DFT results

Within r2SCAN with HSE06 band edges, ZnYAsO in P4/nmm is found to have a p-type pinning energy E_pin(p) − E_VBM of -0.62 eV and an n-type Fermi-level limit below the conduction band edge of 0.86 eV.

A (100) slab of defect chalcopyrite cadmium selenogallate (terminated by Se over Se and CdGa2) was studied in r2SCAN+rVV10, where its E_surf equals 0.6 J m⁻².

Within r2SCAN with HSE06 band edges, holmium at the cadmium position in CdK2O2 in Pbcn (Δμ at the growth limit of lowest defect ΔHf) is found to have an E_form (EF at midgap) of 0.37 eV.

Within r2SCAN+rVV10 with HSE06 band edges, Mo vacancy in 2H-MoSe2 in P63/mmc (in the growth that favours it most) (remark: The perfect crystal gains by a distortion that a defect or a carrier set off in another calculation, so it is probably unstable at 0 K, and these numbers are for the undistorted form) is found to have an E_form at the VBM (q = -4) of 8.03 eV.

Within hybrid DFT (HSE06), interstitial hydrogen in Mg3CaSiN4 in I4_1/a is found to have an ε(1+/1-) − Ev of 2.30 eV and an Ec − ε(1+/1-) of 1.40 eV.

Within DFT (r2SCAN), the (010) surface of BaSi2O2N2 in Pbcn (ending in N over Si, from the bulk band edges) is found to have a valence band maximum below the vacuum level of 4.9 eV.

Within DFT (r2SCAN), a (10-10) slab of AlMnLa3S7 in P6_3 (terminated by half a layer of Mn over S) is found to have a displacement of surface manganese atoms away from the middle of the slab of -0.44 angstrom.

A (10-11) slab of hexagonal antiperovskite BiBa3N (terminated by half a layer of N over 2 Ba) was studied in r2SCAN+rVV10, where its theoretical surface band gap equals 0.65 eV.

pyroxmangite (manganese(II) metasilicate) was studied in r2SCAN+U, where its atomic volume equals 12 Å³/atom. Measurements on it find a volume of 11.60 Å³/atom (diffraction).

Within hybrid DFT (HSE06), a substitutionally disordered alloy of Pt0.5Pd0.5S in P4_2/m is found to have a theoretical Eg of 1.0 eV.

A single silicon impurity atom in Ti3B4 in Immm was studied in DFT (r2SCAN) (remark: it replaces B; with a chemical potential of -1.59 eV for the replaced atom), where its heat of solution with respect to the pure elemental solute equals -0.32 eV.

Within DFT (r2SCAN), a neutral lanthanum-site vacancy in Ni2LaP2 in I4/mmm (La-rich chemical potentials) is found to have a defect formation energy of 4.4 eV.

Within r2SCAN+rVV10 with HSE06 band edges, an oxygen interstitial in anti-Ruddlesden-Popper Ca4Sb2O (Δμ at the growth limit of lowest defect ΔHf) (remark: further charges may be stable) is found to have an E_form at the VBM (q = 0) of 1.84 eV and an E_form at the VBM (q = -2) of 3.43 eV.

Within r2SCAN with HSE06 band edges, a cadmium antisite on the sulfur site in CdMg4S5 in I-4m2 (Wyckoff 4f, x = 0, y = 0.5, z = 0.05) is found to have a zero-phonon line (ZPL) for hole capture at q = +1 of 2.20 eV, a lattice relaxation energy for hole capture by the +1 charge state of 0.74 eV, a PL band maximum ħω_max for radiative capture of a VBM hole in charge state +1 of 1.46 eV and an emission FWHM at room temperature for hole capture in charge state +1 of 0.48 eV.

Within DFT (r2SCAN), manganese at the gallium position next to a gallium-site vacancy in GaN (gallium(III) nitride) is found to have a binding energy Eb (isolated defects minus complex) for (Mn_Ga–V_Ga) (q = +2) from Mn_Ga (q = +1) + V_Ga (q = +1) of 1.12 eV, a binding energy Eb (isolated defects minus complex) for (Mn_Ga–V_Ga) (q = +1) from Mn_Ga (q = +1) + V_Ga (q = 0) of 1.25 eV, a binding energy Eb (isolated defects minus complex) for (Mn_Ga–V_Ga) (q = 0) from Mn_Ga (q = 0) + V_Ga (q = 0) of 1.42 eV, a binding energy Eb (isolated defects minus complex) for (Mn_Ga–V_Ga) (q = -1) from Mn_Ga (q = 0) + V_Ga (q = -1) of 1.31 eV, a binding energy Eb (isolated defects minus complex) for (Mn_Ga–V_Ga) (q = -2) from Mn_Ga (q = -1) + V_Ga (q = -1) of 1.17 eV and a binding energy Eb (isolated defects minus complex) for (Mn_Ga–V_Ga) (q = -3) from Mn_Ga (q = -1) + V_Ga (q = -2) of 0.35 eV.

Within DFT (r2SCAN), magnesium at the hafnium position next to silicon at the hafnium position in monoclinic hafnium dioxide is found to have a metastable ε(1-/2-) − Ev of 0.69 eV.